Computed values

According to PET-OMat-S+D3(BJ) (machine-learned potential), ordered Hg0.25Zn0.75S in P3m1 has an elastic constant C44 of 25.19 GPa, a Poisson's ratio (Hill average) of 0.327, a longitudinal speed of sound in a polycrystal of 4.516 km/s, a transverse speed of sound in a polycrystal of 2.290 km/s and an elastic Debye temperature of 277.2 K.

According to PET-MAD-S 1.6 (machine-learned potential), CuInSn2P4 in I-4 has an elastic constant C44 of 45.73 GPa, a Poisson's ratio (Hill average) of 0.293, a longitudinal speed of sound in a polycrystal of 4.844 km/s, a transverse speed of sound in a polycrystal of 2.623 km/s and an elastic Debye temperature of 304.4 K.

At the PET-OMat-S (machine-learned potential) level, CoFeN2 in P-4m2 shows an elastic constant C44 of 54.91 GPa, a Poisson's ratio (Hill average) of 0.412, a longitudinal speed of sound in a polycrystal of 7.205 km/s, a transverse speed of sound in a polycrystal of 2.789 km/s and an elastic Debye temperature of 444.3 K.

At the MACE-MPA-0 (machine-learned potential) level, GdGa2AlO6 in R3 shows an elastic constant C44 of 61.59 GPa, a Poisson's ratio (Hill average) of 0.307, a longitudinal speed of sound in a polycrystal of 6.290 km/s, a transverse speed of sound in a polycrystal of 3.316 km/s and an elastic Debye temperature of 501.5 K.

According to PET-OMAD-S (machine-learned potential), NbTe4 in P4/mcc has an elastic constant C44 of 21.22 GPa.

At the DFT (PBEsol) level, Al2NP in R3m shows an elastic constant C44 of 45.55 GPa.

Experimentally, unstrained CuAl2 (I4/mcm) has a Poisson's ratio of 0.34 (4.2 K, ultrasonic pulse-echo). According to DFT (PBE), CuAl2 in Fm-3m (on the lattice of PtAl2) has an elastic constant C44 of 52.35 GPa, a Drude plasma energy (mean over directions) of 7.740 eV, a resistivity times mean free path, ρλ (mean over directions) of 9.737 10⁻¹⁶ Ω m², a Poisson's ratio (Hill average) of 0.219, a longitudinal speed of sound in a polycrystal of 5.721 km/s and a transverse speed of sound in a polycrystal of 3.434 km/s.

At the SevenNet-0 (machine-learned potential) level, BaGaBO3F2 in P-62c shows an elastic constant C44 of 27.64 GPa.

Experimentally, VN (Fm-3m) has a Debye temperature of 527 K (NaCl type, 298 K, diffraction, X-ray Debye-Waller factors). Experimentally, VN (Fm-3m) has a C44 of 133 GPa (film, line-focus acoustic microscopy) and a Poisson's ratio of 0.256 (film, VRH average of measured elastic constants). According to DFT (PBE), cubic VN has an elastic constant C44 of 126.8 GPa, a Poisson's ratio (Hill average) of 0.283, a longitudinal speed of sound in a polycrystal of 9.253 km/s, a transverse speed of sound in a polycrystal of 5.089 km/s and an elastic Debye temperature of 818.8 K.

Experimentally, Se (P3121) has a C44 of 14.9 GPa (hexagonal, single crystal, 300 K), a Poisson's ratio of 0.27 (from measured elastic constants, ultrasonic), a longitudinal speed of sound of 3350 m/s (293 K) and a Debye temperature of 151 K (trigonal, calorimetric). Experimentally, Se (amorphous) has a transverse speed of sound of 0.96 km/s (290 K). According to PET-OMat-S+D3(BJ) (machine-learned potential), Se in P3121 has an elastic constant C44 of 29.98 GPa, a Poisson's ratio (Hill average) of 0.254, a longitudinal speed of sound in a polycrystal of 2.940 km/s, a transverse speed of sound in a polycrystal of 1.689 km/s and an elastic Debye temperature of 190.3 K.

According to PET-OMat-S (machine-learned potential), ordered Cd0.5Mg0.5Te in P3m1 has an elastic constant C44 of 10.89 GPa, a Poisson's ratio (Hill average) of 0.337, a longitudinal speed of sound in a polycrystal of 3.355 km/s, a transverse speed of sound in a polycrystal of 1.663 km/s and an elastic Debye temperature of 169.2 K.

According to rev-vdW-DF2, ordered SnTe0.5Se0.5 in P4/mmm (on the lattice of Pb2TeSe) has an elastic constant C44 of 15.69 GPa and a Poisson's ratio (Hill average) of 0.207.

In the lab, CsPbBr3 (Pm-3m) shows a C44 of 2.45 GPa (at 420 K, by inelastic neutron scattering, on a single crystal). At the DFT (PBEsol) level, cubic CsPbBr3 shows an elastic constant C44 of 4.03 GPa, a Poisson's ratio (Hill average) of 0.321, a longitudinal speed of sound in a polycrystal of 2.631 km/s, a transverse speed of sound in a polycrystal of 1.352 km/s and an elastic Debye temperature of 131.4 K.

At the PET-OMat-S (machine-learned potential) level, Sr2VNbO6 in P4/mmm shows an elastic constant C44 of 78.12 GPa.

At the r2SCAN meta-GGA level, NbNiSi in F-43m shows an elastic constant C44 of 83.32 GPa, a Poisson's ratio (Hill average) of 0.317, a longitudinal speed of sound in a polycrystal of 6.652 km/s, a transverse speed of sound in a polycrystal of 3.441 km/s and an elastic Debye temperature of 465.5 K.

At the PET-OMAD-S (machine-learned potential) level, PbGeSi4N8 in R3m shows an elastic constant C44 of 138.9 GPa, a Poisson's ratio (Hill average) of 0.238, a longitudinal speed of sound in a polycrystal of 8.491 km/s, a transverse speed of sound in a polycrystal of 4.976 km/s and an elastic Debye temperature of 770.5 K.

At the PET-OMAD-S (machine-learned potential) level, HfMoN2 in P-3m1 shows an elastic constant C44 of 182.8 GPa, a Poisson's ratio (Hill average) of 0.273, a longitudinal speed of sound in a polycrystal of 6.448 km/s, a transverse speed of sound in a polycrystal of 3.605 km/s and an elastic Debye temperature of 541.8 K.

According to PET-OMat-S (machine-learned potential), ordered In0.2Ga0.4Al0.4N in R3m has an elastic constant C44 of 80.32 GPa, a Poisson's ratio (Hill average) of 0.254, a Vickers hardness (empirical estimate) of 14.41 GPa, a longitudinal speed of sound in a polycrystal of 7.471 km/s, a transverse speed of sound in a polycrystal of 4.290 km/s and an elastic Debye temperature of 617.6 K.

According to PET-OMAD-S+D3(BJ) (machine-learned potential), ordered SnS1.75Se0.25 in R3m has an elastic constant C44 of 26.80 GPa, a Poisson's ratio (Hill average) of 0.226, a longitudinal speed of sound in a polycrystal of 4.089 km/s, a transverse speed of sound in a polycrystal of 2.434 km/s and an elastic Debye temperature of 285.9 K.

At the PET-MAD-S 1.6 (machine-learned potential) level, ordered CuS0.5Se0.25Te0.25 in P3m1 shows an elastic constant C44 of 14.02 GPa, a Poisson's ratio (Hill average) of 0.408, a longitudinal speed of sound in a polycrystal of 4.239 km/s, a transverse speed of sound in a polycrystal of 1.670 km/s and an elastic Debye temperature of 208.9 K.

According to GFN1-xTB (tight binding), WV3C4 in P-3m1 has an elastic constant C44 of 96.65 GPa.

At the MACE-MPA-0 (machine-learned potential) level, Mn2Pt3Ni3 in P4mm shows an elastic constant C44 of 121.1 GPa.

According to PET-MAD-S 1.6 (machine-learned potential), Lu2ScTl9 in P-3m1 has an elastic constant C44 of 9.42 GPa, a Poisson's ratio (Hill average) of 0.398, a longitudinal speed of sound in a polycrystal of 2.324 km/s, a transverse speed of sound in a polycrystal of 0.957 km/s and an elastic Debye temperature of 109.8 K.

According to DFT (PBEsol), B2 YAu has an elastic constant C44 of 38.32 GPa, a Poisson's ratio (Hill average) of 0.333, a longitudinal speed of sound in a polycrystal of 3.692 km/s, a transverse speed of sound in a polycrystal of 1.846 km/s and an elastic Debye temperature of 218.8 K.

At the PET-MAD-S 1.6 (machine-learned potential) level, Li2GeMoS6 in R-3 shows an elastic constant C44 of 26.97 GPa, a Poisson's ratio (Hill average) of 0.278, a longitudinal speed of sound in a polycrystal of 5.251 km/s, a transverse speed of sound in a polycrystal of 2.910 km/s and an elastic Debye temperature of 370.9 K.

According to PET-OMat-S (machine-learned potential), CoIn2TiN4 in P-6m2 has an elastic constant C44 of 27.96 GPa, a Poisson's ratio (Hill average) of 0.390, a longitudinal speed of sound in a polycrystal of 5.389 km/s, a transverse speed of sound in a polycrystal of 2.292 km/s and an elastic Debye temperature of 324.4 K.

At the PET-OMAD-S (machine-learned potential) level, ordered In0.5Al0.5As0.25Sb0.75 in R3m shows an elastic constant C44 of 20.06 GPa, a Poisson's ratio (Hill average) of 0.296, a Vickers hardness (empirical estimate) of 3.402 GPa, a longitudinal speed of sound in a polycrystal of 3.948 km/s, a transverse speed of sound in a polycrystal of 2.124 km/s and an elastic Debye temperature of 227.0 K.

At the PET-OMat-S (machine-learned potential) level, Pd9In2Sn in P-3m1 shows an elastic constant C44 of 34.65 GPa, a Poisson's ratio (Hill average) of 0.369, a longitudinal speed of sound in a polycrystal of 4.212 km/s, a transverse speed of sound in a polycrystal of 1.919 km/s and an elastic Debye temperature of 253.1 K.

According to GFN1-xTB (tight binding), Al4NP2As in R3m has an elastic constant C44 of 26.00 GPa.

According to DFT-LDA, ordered SnS0.5Se0.5 in R-3m has an elastic constant C44 of 55.96 GPa, a Poisson's ratio (Hill average) of 0.271, a longitudinal speed of sound in a polycrystal of 4.306 km/s, a transverse speed of sound in a polycrystal of 2.413 km/s and an elastic Debye temperature of 275.7 K.

According to MACE-MPA-0 (machine-learned potential), Sr2NbSnO6 in P4/mmm has an elastic constant C44 of 59.09 GPa, a Poisson's ratio (Hill average) of 0.269, a longitudinal speed of sound in a polycrystal of 6.288 km/s, a transverse speed of sound in a polycrystal of 3.534 km/s and an elastic Debye temperature of 487.0 K.

According to PET-MAD-S 1.6 (machine-learned potential), wurtzite AlAs in P63mc has an elastic constant C44 of 31.79 GPa.